{"formula": "monoclinic MgPb₂SnSe₂S₂", "sg": "P2₁/m", "case": "2 + 2 superlattice", "xc": "r2SCAN meta-GGA", "calculated E_gap [eV]": 0.7}
{"formula": "orthorhombic SnPbO₂", "sg": "Pmn2₁", "case": "2 + 2 superlattice", "xc": "HSE06 hybrid DFT", "calculated E_gap [eV]": 2.2}
{"formula": "2H-CrS₂", "sg": "P6₃/mmc", "xc": "rev-vdW-DF2+SOC", "calculated E_gap [eV]": 0.5}
{"formula": "orthorhombic SiSe₂", "sg": "Ibam", "xc": "HSE06+D3", "calculated E_gap [eV]": 2.9, "experiment": "SiSe2 (phase not stated): band gap = 2.4 eV"}
{"formula": "wurtzite-derived Mg₂PN₃", "xc": "RS-DDH", "calculated E_gap [eV]": 5.8, "experiment": "band gap = 5.0 eV (powder, diffuse reflectance)"}
{"formula": "cubic MgLaGa₄", "sg": "F4̄3m", "xc": "GGA-PBEsol", "calculated E_gap [eV]": 0.0}
{"formula": "trigonal ordered Ta₀.₅Nb₀.₅S₂", "sg": "P3̄m1", "case": "1 + 1 superlattice", "xc": "HSE06+D3(BJ)", "calculated E_gap [eV]": 0.0}
{"formula": "monoclinic PdAuIn₃", "sg": "P2/c", "case": "2 + 2 superlattice", "xc": "r2SCAN meta-GGA", "calculated E_gap [eV]": 0.0}
{"formula": "orthorhombic Y₂Ir₂Zn", "sg": "Immm", "xc": "r2SCAN meta-GGA", "calculated E_gap [eV]": 0.0}
{"formula": "tetragonal GdLuTi₄Ir₄", "sg": "P4/mmm", "case": "1 + 1 superlattice", "xc": "HSE06 hybrid DFT", "calculated E_gap [eV]": 0.0}
{"formula": "monoclinic BaSrCoGe", "sg": "Pm", "case": "2 + 2 superlattice", "xc": "HSE06 hybrid DFT", "calculated E_gap [eV]": 0.0}
{"formula": "trigonal GeBr₂", "sg": "P3̄m1", "xc": "HSE06 hybrid DFT", "calculated E_gap [eV]": 2.9}